r2SCAN+rVV10 gives B33 ZrNi a formation energy of -0.45 eV atom⁻¹. Measurements on ZrNi (Cmcm) find a formation enthalpy of -97.1 kJ/mol, or -0.503 eV/atom (powder, calorimetry).
DFT (PBE) predicts that Al1 Ge2 Y2 [P4/mbm] has a formation energy of -0.74 eV atom⁻¹.
r2SCAN+rVV10 gives Ba3 P14 [P-1] a formation energy of -0.54 eV atom⁻¹.
DFT (r2SCAN) gives Mn1 S1 [P3m1] a formation energy of -1.12 eV atom⁻¹. Experimentally, Mn1 S1 (cubic) has a formation enthalpy of -214.2 kJ/mol (298 K).
DFT (r2SCAN) predicts that As2 Ni1 Rb2 [Pnma] has a formation energy of -0.51 eV atom⁻¹.
DFT (r2SCAN) gives Fe6 Ge6 Zn1 [P6/mmm] a formation energy of 0.05 eV atom⁻¹.